PbCu2MgSe4 in I-4 by PET-OMAD-S (machine-learned potential) -> G_Hill 15.72 GPa, Young's modulus (Voigt–Reuss–Hill average) 43.01 GPa, elastic constant C11 67.12 GPa, elastic constant C12 48.00 GPa, elastic constant C13 48.29 GPa, elastic constant C33 66.06 GPa
ST12 carbon by GFN1-xTB (tight binding) -> G_Hill 510.9 GPa, Young's modulus (Voigt–Reuss–Hill average) 1141 GPa, elastic constant C11 1360 GPa, elastic constant C12 95.78 GPa, elastic constant C13 167.3 GPa, elastic constant C33 933.3 GPa [measured: C (Fd-3m): shear modulus 534 GPa; C (diamond, Fd-3m): Young's modulus 1200 GPa (approximate value)]
CoNi5Mn2 in P3m1 by MEAM (force field) -> G_Hill 76.33 GPa, Young's modulus (Voigt–Reuss–Hill average) 200.0 GPa, elastic constant C11 293.9 GPa, elastic constant C12 134.8 GPa, elastic constant C13 107.0 GPa, elastic constant C33 296.1 GPa
Co4Fe3Si2 in P-3m1 by SevenNet-l3i5 (machine-learned potential) -> G_Hill 46.68 GPa, Young's modulus (Voigt–Reuss–Hill average) 129.3 GPa, elastic constant C11 297.8 GPa, elastic constant C12 145.0 GPa, elastic constant C13 112.6 GPa, elastic constant C33 353.3 GPa